cubic AgPd4Sn (F-43m) was studied in DFT (r2SCAN), where its atomic volume equals 17.2 Å³ per atom.

hexagonal MoTaS2Se2 (P-6m2) (under biaxial strain of +0.8% in the (0001) plane) was studied in rev-vdW-DF2, where its atomic volume equals 20.1 Å³ per atom.

monoclinic Ba4Zn2PNAs2 (Pm) was studied in DFT (PBEsol), where its atomic volume equals 27.8 Å³ per atom.

Within DFT (PBEsol), monoclinic Hg5ZnS4TeSe (Pm) is found to have an atomic volume of 26.3 Å³ per atom.

Within SevenNet-0+D3(BJ) (machine-learned potential), trigonal W2SSe2Te (P3m1) is found to have an atomic volume of 20.5 Å³ per atom.

Within DFT (PBEsol), trigonal Cd3Mg2Cu2As4 (P-3m1) is found to have an atomic volume of 19.6 Å³ per atom.

BaScB2O6 (R-3) (-1% uniaxial strain along [1-100]) was studied in DFT (r2SCAN), where its atomic volume equals 13.1 Å³ per atom.

Within DFT (PBEsol), monoclinic TlVS2O8 (C2/m) is found to have an atomic volume of 14.4 Å³ per atom.

Within optPBE-vdW, rhombohedral Mn2Co4AlGe (R-3m) is found to have an atomic volume of 11.7 Å³ per atom.

SnGe4Si7 (Cm) (-3% biaxial strain in the (010) plane) was studied in GFN1-xTB (tight binding), where its atomic volume equals 22.7 Å³ per atom.

Co2CuAl3 (P3m1) was studied in EAM (force field), where its atomic volume equals 14.0 Å³ per atom.

Hf6NO (R-3) (at 6 GPa) was studied in hybrid DFT (HSE06), where its atomic volume equals 16.8 Å³ per atom.

Within AM05, cubic ordered Sc0.25Ga0.75N (P-43m) is found to have an atomic volume of 12.1 Å³ per atom.

Within DFT (PBEsol), trigonal TiTaNbN3 (P3m1) is found to have an atomic volume of 10.1 Å³ per atom.

rhombohedral KBiHf2O6 (R3) was studied in MACE-MPA-0 (machine-learned potential), where its atomic volume equals 14.4 Å³ per atom.

Within MS0, tetragonal FeRh2In (P4/mmm) (parallel spin alignment) is found to have an atomic volume of 14.8 Å³ per atom.

Within PET-MAD-S 1.6+D3(BJ) (machine-learned potential), Cs3NaPd2H4 (Amm2) is found to have an atomic volume of 23.8 Å³ per atom.

Within DFT (r2SCAN), cubic Rb2ZnHgF6 (Fm-3m) is found to have an atomic volume of 16.1 Å³ per atom.

hexagonal ZrNi6Ge6 (P6/mmm) was studied in DFT (r2SCAN), where its atomic volume equals 13.3 Å³ per atom.

Within PET-OMat-S (machine-learned potential), tetragonal Mn3Fe3Co2Ni2 (P4mm) is found to have an atomic volume of 11.0 Å³ per atom.

Within PET-OMat-S (machine-learned potential), monoclinic CsHAs2MoO9 (P21/c) is found to have an atomic volume of 17.9 Å³ per atom.

Within DFT (PBEsol), Sc5InN6 (P4/mmm) is found to have an atomic volume of 11.4 Å³ per atom.

monoclinic Be2Si2NAs3 (C2) was studied in DFT (r2SCAN), where its atomic volume equals 15.6 Å³ per atom.

Within MEAM (force field), TiAl2 (I41/amd) (+1% biaxial strain in the (001) plane) is found to have an atomic volume of 16.6 Å³ per atom. Experimentally, unstrained TiAl2 (Cmmm) has a volume of 16.09 Å³/atom (diffraction).

rhombohedral GaB4NP4 (R3m) was studied in DFT (PBEsol), where its atomic volume equals 11.6 Å³ per atom.

Within DFT (r2SCAN), rhombohedral Cd5Zn2S6Se (R3m) is found to have an atomic volume of 24.2 Å³ per atom.

Within DFT (PBEsol), tetragonal YO2 (P42/mnm) is found to have an atomic volume of 15.3 Å³ per atom. Experiment gives YO2 (P21/c) a volume of 17.16 Å³/atom (diffraction).

tetragonal Sc4FeZn3 (P4/mmm) was studied in DFT (r2SCAN), where its atomic volume equals 17.6 Å³ per atom.

Within rVV10, triclinic C3H7AsO2 (P-1) is found to have an atomic volume of 10.5 Å³ per atom.

orthorhombic iodine pentafluoride (IF5) (Cmc21) (under biaxial strain of +2% in the (001) plane) was studied in PET-OMat-S+D3(BJ) (machine-learned potential), where its atomic volume equals 17.5 Å³ per atom. When unstrained IF5 (C2/c) is measured, the volume is 15.91 Å³/atom (diffraction).

Within r2SCAN+D3(BJ), monoclinic InGaSe2Te (Cm) is found to have an atomic volume of 27.4 Å³ per atom.

tetragonal YIr2P2 (P4/nmm) was studied in DFT-LDA, where its atomic volume equals 15.6 Å³ per atom.